Simulation summary

Formula & Symmetry & Case & Functional & Result & experiment \\
\hline
tetragonal Cd2SSe & P4/mmm, #123 & - & PBEsol & shear modulus (Hill average) 34.31 GPa; Young's modulus (Hill average) 89.65 GPa; elastic constant C11 119.7 GPa; elastic constant C12 62.50 GPa; elastic constant C13 49.21 GPa; elastic constant C33 133.6 GPa & - \\
orthorhombic Zn3PAs & Cmme, #67 & - & MACE-MPA-0 (machine-learned potential) & bulk modulus 70 GPa & - \\
SnSi2Ge3 & Cc & +1.5% biaxial strain in the (001) plane & PBE & volume 24.8 Å³ per atom & - \\
monoclinic Nb2Mo2Se5Te3 & Pm, #6 & +0.8% strain applied along the [001] axis & PBE+D3(BJ) & density of states within about 0.4 eV of the Fermi level 0.443 states/eV per atom; energy relative to the unstrained cell 0.168 meV/atom; uniaxial stress, positive in tension 0.382 GPa & - \\
trigonal PbSi2C3 & P3m1, #156 & - & PBE & elastic constant C33 384.2 GPa; elastic constant C44 88.47 GPa & - \\
anatase TiO2 & I4_1/amd, #141 & - & PBEsol & bulk modulus 192 GPa & bulk modulus 179 GPa (anatase, K' refined as 4.5, high-pressure X-ray diffraction) \\
tetragonal SrHfO3 & P4/mbm, #127 & -4.5% biaxial strain parallel to (110), zero out-of-plane strain & GLLB-SC & theoretical smallest direct gap 6.745 eV & SrHfO3 (Pnma): band gap 6.1 eV (film, spectroscopic ellipsometry) \\
rhombohedral Hf2ZrTiO8 & R3m, #160 & P = 2 GPa & r2SCAN & volume 10.4 Å³ per atom & - \\